| formula | symmetry | case | theory | remark | result | expt. |
|---|---|---|---|---|---|---|
| ZrHf2GeO8 | P2/m, no. 10 | (001) biaxial strain, ε∥ = -1.5%, ε⊥ = 0 | HSE06@PBE | - | calculated band gap 4.6 eV | - |
| HgSO4 | F-43m | at 6 GPa | HSE06@PBE | - | calculated smallest valence-to-conduction band gap at the same k-point 4.664 eV | - |
| La2YTaO7 | Cmmm | - | PBE | doubtful: it includes the strain energy of another functional's geometry | ΔHf -3.3 eV per atom | - |
| CuGaO2 | Cmc21 | - | LDA | doubtful: it includes the strain energy of another functional's geometry | ΔHf -1.2 eV per atom | - |
| ordered Sn0.25Ge0.5Si0.25O2 | C2/m, no. 12 | (001) plane strained biaxially by +1% | MS2 | - | orientationally averaged effective hole mass (harmonic average) 1.434 mₑ | - |
| NbC | P-6m2 | - | PBEsol | - | ΔHf -0.2 eV per atom | NbC (fcc, Fm-3m): formation enthalpy -139.8 kJ/mol (298 K) |
| barium hafnium sulfide (BaHfS3) | I4/mcm, no. 140 | - | PBEsol | - | ΔHf -1.9 eV per atom | - |
| rock-salt PbTe | Fm-3m | at 1.5 GPa | PET-OMAD-S (machine-learned potential) | - | atomic volume 32 Å³ per atom | PbTe (Fm-3m) at ambient pressure: volume 33.90 Å³/atom (diffraction) |
| B2 MnNi | - | - | PBEsol | - | electronic DOS in a window of about ±0.2 eV centered on the Fermi energy 0.775 states/eV per atom; mean Fermi velocity ⟨vF⟩ 3.334 10⁵ m/s; spin polarisation in the vicinity of the Fermi level -64.74 %; max. atomic spin moment ms 3.429 μ_B; orientationally averaged unscreened plasma frequency 5.589 eV; ρ0λ averaged over transport directions 7.666 10⁻¹⁶ Ω m² | - |
| Ta3Ge4Si2 | C2 | +1.5% shear strain between [010] and [001] | LAK | - | electronic DOS in a window of about ±0.2 eV centered on the Fermi energy 0.347 states/eV per atom | - |
| ordered Hf0.5Zr0.5O2 | Cmmm, no. 65 | (001) plane strained biaxially by +1.5% | PBEsol | - | lowest optical phonon frequency at Γ (imaginary shown as negative) 110.7 cm-1; mean clamped-ion dielectric constant 4.914; mean long-wavelength refractive index 2.217 | - |
| trigonal Te | - | (0001) plane strained biaxially by +0.8% | r2SCAN+D3(BJ) | without LO-TO splitting | highest optical phonon frequency at Γ 140 cm-1 | unstrained Te (P3221): highest zone-centre phonon 142 cm⁻¹ (Raman) |